Computed values

When Cu3N (Pm-3m) is measured, the formation enthalpy is 74.4 kJ/mol (D0_9, 298.15 K). Within vdW-DF-cx, cubic cuprous nitride is found to have a ΔEf of 0.28 eV per atom.

As measured, AgF (Fm-3m) has a formation enthalpy of -1.06 eV per atom (at 298 K, from a thermochemical table). Within PBEsol, rocksalt silver monofluoride (Fm-3m) is found to have a ΔEf of -0.84 eV per atom.

GeK4P4S12 (C2/c) was studied in r²SCAN-L, where its ΔEf equals -0.75 eV per atom.

NiSi3Y (Cmmm) was studied in r²SCANh, where its ΔEf equals -0.73 eV per atom.

As measured, PbTiO3 (P4mm) has a formation enthalpy of -1198.7 kJ/mol (macedonite, 298.15 K). tetragonal lead titanium oxide was studied in PBEsol, where its ΔEf equals -2.38 eV per atom.

Pd2MnSn (Fm-3m) was studied in optB88-vdW, where its ΔEf equals -0.36 eV per atom.

Measurements on Si2ON2 (Cmc21) find a formation enthalpy of -887.5 kJ/mol (sinoite, 298.15 K). Within LAK, sinoite (disilicon dinitride oxide) is found to have a ΔEf of -1.79 eV per atom.

Within BEEF-vdW, Pd2HfIn (Fm-3m) is found to have a ΔEf of -0.64 eV per atom.

Within r²SCAN+rVV10, PbO-type iron monotelluride is found to have a ΔEf of -0.10 eV per atom.

In the lab, CaMg2 (P63/mmc) shows a formation enthalpy of -39.7 kJ/mol (C14). C14 CaMg2 was studied in r²SCAN-L, where its ΔEf equals -0.14 eV per atom.

In the lab, MgI2 (P-3m1) shows a formation enthalpy of -359.8 kJ/mol, or -1.243 eV/atom (298 K). Within HSE06+D3, CdI2-type magnesium diiodide (P-3m1) is found to have a ΔEf of -1.22 eV per atom.

In experiments on Ga2S3 (Cc), the formation enthalpy is -516 kJ/mol (298 K, thermochemical tables). Within SCAN, α′-gallium sesquisulfide (Cc) is found to have a ΔEf of -0.77 eV per atom.